We ran r2SCAN with spin-orbit coupling on Zn₃P₂S₈ [P4̄n2, No. 118] (geometry: r2SCAN) and found that its calculated direct gap Eg^dir is 2.72 eV. When Zn3P2S8 (P-4n2) is measured, the band gap is 3.12 eV (optical).
We ran BEEF-vdW on cubic Hf3N4 [I-43d] and found that its calculated direct gap Eg^dir is 1.12 eV. When it is measured, the band gap is 2.05 eV (soft X-ray absorption and emission spectroscopy).
When SnP₂S₆ [R3, No. 146] is calculated with B3LYP (remark: it relaxed far from the starting structure), the calculated direct gap Eg^dir is 2.68 eV.
When Ba₂YInSe₅ [Cmc2₁, No. 36] (geometry optimized at the r²SCAN+rVV10 level) is calculated with DD-RSH-CAM with spin-orbit coupling, the calculated direct gap Eg^dir is 2.38 eV. In the lab, it shows a band gap of 2.31 eV (powder, diffuse reflectance).
We ran LC-ωPBE on thorium oxytelluride [P4/nmm, No. 129] (geometry: r2SCAN) (remark: it relaxed far from the starting structure) and found that its calculated direct gap Eg^dir is 5.71 eV. As measured, ThOTe (P4/nmm) has an optical gap of 1.45 eV (at an unstated temperature, by optical absorption, on a single crystal).
We ran r2SCANh on kamiokite (Fe₂Mo₃O₈) and found that its calculated direct gap Eg^dir is 1.23 eV. When it is measured, the band gap is 1.08 eV (300 K, ellipsometry).
When La2ZrS5 [Pnma] is calculated with r2SCANh, the calculated direct gap Eg^dir is 1.96 eV.
When Pb₂MnO₄ [P4̄2₁c, No. 114] (DFT+U geometry obtained with the r2SCAN functional) is calculated with HLE17, the calculated direct gap Eg^dir is 1.51 eV.